Simulation summary

* Cu4 In3 O8 Sc1 (space group P2/m): DFT (LDA) (remark: doubtful) hole effective mass (harmonic mean over directions) 2.901 m0
* Mg1 O3 Zn2 (space group P3m1), at 12 gigapascals: HSE06@PBE theoretical lowest direct bandgap 3.284 eV; vs experiment: Mg1 O3 Zn2 (alloy, P63mc): band gap = 3.99 eV (film, optical transmission)
* In4 N1 P3 (space group R3m), uniaxially strained by -1% along [11̄00]: DFT-PBE strain energy per atom 0.526 meV atom⁻¹, applied uniaxial stress (σ > 0 for tension) -0.738 GPa
* Al4GaN5 (space group R3m): PET-MAD-S 1.6+D3(BJ) (machine-learned potential) atomic volume 10.5 Å³ per atom
* ordered Cd₀.₅Mg₀.₅O (space group P3m1): DFT-PBE theoretical lowest direct bandgap 0.814 eV
* ordered Hf₀.₅Zr₀.₅Se₂ (space group P3̄m1), +2.4% shear deformation between [11̄00] and [112̄0]: PBE0@PBE theoretical lowest direct bandgap 2.545 eV
* B1 In1 N2 (space group P3m1): DFT-PBEsol (remark: doubtful) average electronic part of the relative permittivity 8.083
* sphalerite-type CdSe: optB88-vdW atomic volume 29.6 Å³ per atom; vs experiment: CdSe (P63mc): volume = 28.05 Å³/atom (diffraction)